* HfO6Pb2Ti [P4mm]: PET-OMat-S (machine-learned potential) volume 14 Å³ per atom
* NaBr [Pm-3m]: PBE elastic constant C11 61.67 GPa, elastic constant C12 0.79 GPa, elastic constant C44 -2.97 GPa
* titanium(IV) oxide-II, +3% biaxial strain in the (010) plane: PET-MAD-S 1.6 (machine-learned potential) volume 11 Å³ per atom; vs experiment: unstrained TiO2 (P42/mnm): volume 10.39 Å³/atom (300 K, diffraction)
* CdTe4Zn3 [P-43m]: rev-vdW-DF2 computed smallest direct gap 0.830 eV
* AlB4P5 [Cm]: PET-OMAD-S (machine-learned potential) (remark: doubtful: the cell isn't fully relaxed) formation energy -0.3 eV per atom
* Al3BN4 [Pm], at 8 GPa: BLYP computed band gap 4.7 eV
* C3Mo2W [P-6m2], at 3 GPa: PBEsol lowest optical phonon at the zone centre (negative if imaginary) 171.5 cm⁻¹
* orthorhombic tridymite (silicon(IV) oxide) [C2221]: rigid-ion Morse (force field) volume 15 Å³ per atom; vs experiment: volume 15.08 Å³/atom (diffraction)